Simulation summary

- monoclinic Pd3Pt3Ag2 (P2/m, no. 10): HSEsol volume per atom 15.0 Å^3/atom
- cubic K2GeH6 (Fm-3m, no. 225): mBEEF volume per atom 14.4 Å^3/atom
- trigonal BaCa2P2 (P-3m1, no. 164), +1.5% uniaxial strain along [11-20]: rev-vdW-DF2 volume per atom 31.1 Å^3/atom
- rocksalt zirconium monoxide: DFT-LDA volume per atom 11.4 Å^3/atom; vs expt.: volume = 12.33 Å³/atom (diffraction)
- orthorhombic ordered Sc0.625In0.375N (Immm, no. 71): r²SCAN+D3(BJ)-ATM volume per atom 11.8 Å^3/atom
- Sn2Sb2Te5 (Cm): DFT (PBEsol) volume per atom 32.3 Å^3/atom
- tetragonal Ba2Sr2Bi2O (I4/mmm, no. 139): HSE06 hybrid DFT volume per atom 35.0 Å^3/atom
- cubic YPt2Sn (Fm-3m, no. 225): r²SCAN+SOC volume per atom 19.4 Å^3/atom